1. Pt2 Rh1 Zn1 (space group No. 119): HSE calculated band gap 0.00 eV
2. Ga2 Pt1 Sr1 (space group No. 166): HSE calculated band gap 0.00 eV
3. C4 Si1 Ta1 V2 (space group No. 156), +2% biaxial strain in the (10-10) plane, other dimensions held: HISS calculated band gap 0.00 eV
4. CsScC2S6 (space group R-3): WC calculated band gap 0.91 eV
5. Cu1 In1 S1 Se1 (space group No. 24): HSE calculated band gap 1.06 eV [measured: Cu1 In1 S1 Se1 (alloy, I-42d): band gap = 1.2 eV]
6. CsTiO6I (space group P312), -3% biaxial strain in the (0001) plane, other dimensions held: HLE17 calculated band gap 2.54 eV
7. Al2 B2 Ca1 O7 (space group No. 155): HSEsol calculated band gap 6.43 eV
8. Mg2PbSiAs4 (space group I-4): r2SCAN+SOC calculated band gap 0.79 eV
9. Al3 In1 Sb4 (space group No. 25), +0.8% uniaxial strain along [100]: LDA calculated band gap 0.86 eV
10. tetragonal SrC₂, -2.4% biaxial strain in the (110) plane: PBEsol0 calculated band gap 3.49 eV
11. As2 In5 P2 Sb1 (space group No. 8): HSE calculated band gap 0.41 eV
12. C1 Si1 (space group No. 136): HSE calculated band gap 3.03 eV [measured: C1 Si1 (6H, P63mc): band gap = 3.03 eV (0 K, indirect)]